Computed values

| compound | symmetry | case | method | atomic volume [Å^3/atom] | measured |
|---|---|---|---|---|---|
| NiSbTe4 | P2/m | - | PBE+D3(BJ) | 25.9 | - |
| NaScSn2O6 | I-42m | - | SevenNet-l3i5 (machine-learned potential) | 12.4 | - |
| ZrNbCN | P4mm | +3% uniaxial strain along [001] | MACE-MPA-0 (machine-learned potential) | 12.1 | - |
| Sr2HfTiO6 | P4/mmm | - | SevenNet-0 (machine-learned potential) | 13.2 | - |
| cinnabar-phase HgSe | P3121 | - | PBE | 23.7 | HgSe (F-43m): volume 28.15 Å³/atom (diffraction) |
| HfNbMo2 | P2/m | - | PET-MAD-S 1.6 (machine-learned potential) | 17.5 | - |
| CdSrF2I2 | R-3m | - | PBEsol | 26.5 | - |
| Cr5P4I4 | P3m1 | (0001) biaxial strain, ε = +2% | PBEsol | 21.2 | - |
| TaNbTiN3 | Amm2 | - | SevenNet-0 (machine-learned potential) | 10.7 | - |
| Ta2NbSbO10 | Amm2 | - | PBE | 17.5 | - |
| SrLaAlO4 | I4mm | - | PBE | 13.0 | - |
| TiSi3O8 | Cmmm | - | PET-OMAD-S (machine-learned potential) | 8.5 | - |
| GaAl2N3 | P3m1 | - | PET-OMAD-S (machine-learned potential) | 10.8 | - |
| WMo | Cmmm | (001) biaxial strain, ε = -4.5% | PBEsol | 14.7 | - |
| Fe6Co5Ni | Pmmm | +1.6% uniaxial strain along [010] | EAM (force field) | 11.4 | - |
| KLaNb2O6 | P4/mmm | - | SevenNet-l3i5 (machine-learned potential) | 13.6 | - |
| FeCoB | Pbcm | +1.5% uniaxial strain along [001] | MACE-MPA-0 (machine-learned potential) | 8.8 | - |
| GaAlPSb | R3m | (10-10) biaxial strain, ε = -3% | PBEsol | 23.3 | - |
| ZrCo2 | Fd-3m | - | PET-OMat-S (machine-learned potential) | 13.7 | volume 13.89 Å³/atom (diffraction) |
| Fe3NiB2 | Fmm2 | uniaxial strain ε = -1% along [001] | MACE-MPA-0 (machine-learned potential) | 8.9 | - |
| SrAu2Se4 | I4_1/a | - | LDA | 24.2 | - |
| SnSi4C3Ge2 | P3m1 | pressurized to 2.5 GPa | PET-MAD-S 1.6 (machine-learned potential) | 15.0 | - |
| B4NPSb2 | R3m | - | PBEsol | 13.4 | - |
| CoNiGeSi | P2_1 | - | PBEsol | 11.6 | - |
| rock-salt HfN | - | - | PBEsol | 11.3 | volume 11.53 Å³/atom (diffraction) |
| MgAuGa | P-62m | - | r²SCAN | 17.4 | volume 17.62 Å³/atom (296 K, diffraction) |
| HfZrTi2O8 | P2 | +0.5% uniaxial strain along [010] | PBEsol | 11.2 | - |
| Mo4SSe3Te4 | P3m1 | (0001) biaxial strain, ε = +1.6% | PET-OMat-S+D3(BJ) (machine-learned potential) | 22.1 | - |
| FePtPdNi | Pmmm | - | MACE-MPA-0 (machine-learned potential) | 13.7 | - |
| cubic K3ScF6 | - | - | PBEsol | 17.8 | - |
| Tm3Nd2Co2In4 | Pbam | - | PBE | 23.7 | - |
| diaspore (HAlO2) | - | - | MACE-MPA-0+D3(BJ) (machine-learned potential) | 7.4 | volume 7.37 Å³/atom (diffraction) |